formula  symmetry  case  functional  remark  V/N [Å³/atom]  experiment
C16H4I4P4  P-1  at 1.5 GPa  r²SCAN+D3(BJ)  -  15.5  -
titanium digermanide (TiGe2)  I4/mmm, no. 139  -  HSE06  -  15.9  TiGe2 (Fddd): volume 15.97 Å³/atom (diffraction)
Cd3PbSeTe3  Pmm2, no. 25  -  PBEsol  -  35.4  -
francium nickel fluoride Fr2NiF6  Fm-3m, no. 225  (001) plane strained biaxially by -0.75%  PBEsol  -  20.1  -
CoCN2  P63/mmc  -  PET-OMat-S (machine-learned potential)  -  9.1  -
intermetallic Ag2CuAl2  C2/m, no. 12  -  SOGGA  -  14.7  -
normal spinel magnesium orthostannate  Fd-3m, no. 227  -  LAK  -  11.4  -
TaWCo4  P-3m1  -  AM05  -  11.8  -
chromium niobium vanadium oxide Cr2NbVO8  P2/m, no. 10  -  PBEsol  -  10.1  -
strontium scandium ruthenium oxide Sr2ScRuO6  Fm-3m, no. 225  -  PBEsol  not the ground state  12.6  -
ordered In0.4Ga0.6P  Imm2, no. 44  (100) plane strained biaxially by -0.8%  MACE-MPA-0 (machine-learned potential)  -  22.9  -
zinc cyanamide (ZnCN2)  P6_3/mmc, no. 194  -  PBEsol  -  10.5  ZnCN2 (I-42d): volume 13.16 Å³/atom (293 K, diffraction)